Calculated properties

Within HSE06, CsAgAuTaTe4 (Ama2) is found to have a calculated direct gap Eg^dir of 1.88 eV and a bandgap calculated with spin–orbit coupling (SOC) of 1.76 eV. Within HSE06, Li3Sc3Mo4S14 (P1) is found to have a calculated direct gap Eg^dir of 1.30 eV and a bandgap calculated with spin–orbit coupling (SOC) of 0.48 eV. tellurium dioxide (Fdd2) was studied in HSE06, where its calculated direct gap Eg^dir equals 4.66 eV, its bandgap calculated with spin–orbit coupling (SOC) equals 4.54 eV, its density ρ equals 5.39 g/cm³ and its decomposition energy ΔEd (compound minus competing phases) equals 12 meV per atom. In experiments on TeO2 (alpha-TeO2 (paratellurite), P41212), the smallest direct gap is 3.79 eV (powder, diffuse reflectance spectroscopy). In experiments on TeO2 (amorphous), the optical gap is 3.79 eV (bulk glass). In experiments on TeO2 (paratellurite, P41212), the density is 5.9 g/cm³ (single crystal, 293 K). beryllium orthovanadate (C2) was studied in HSEsol, where its calculated direct gap Eg^dir equals 4.70 eV, its density ρ equals 3.45 g/cm³ and its decomposition energy ΔEd (compound minus competing phases) equals 107 meV per atom. Within HSE06, BaPbSi2O6 (Cmcm) is found to have a calculated direct gap Eg^dir of 5.61 eV and a bandgap calculated with spin–orbit coupling (SOC) of 4.95 eV. LiIn4Se5 (P-3m1) was studied in r2SCAN, where its calculated direct gap Eg^dir equals 0.69 eV. La2MgO4 (P4_2/ncm) was studied in r2SCAN, where its calculated direct gap Eg^dir equals 3.64 eV. Within HSE06, LaScSi2O4N2 (C2/c) is found to have a calculated direct gap Eg^dir of 5.17 eV, a bandgap calculated with spin–orbit coupling (SOC) of 4.84 eV, a density ρ of 4.59 g/cm³ and a decomposition energy ΔEd (compound minus competing phases) of 15 meV per atom. Bi2AsTe2SI3 (P3m1) was studied in HSE06, where its calculated direct gap Eg^dir equals 1.27 eV. Cs2NaNiPd2RhTe6 (C2/m) was studied in HSE06, where its calculated direct gap Eg^dir equals 1.16 eV. LiAgIn2Te4 (I-4) was studied in HSE06, where its calculated direct gap Eg^dir equals 1.63 eV. Sn2Ge3SiO12 (Cmm2) was studied in HSE06, where its calculated direct gap Eg^dir equals 3.53 eV.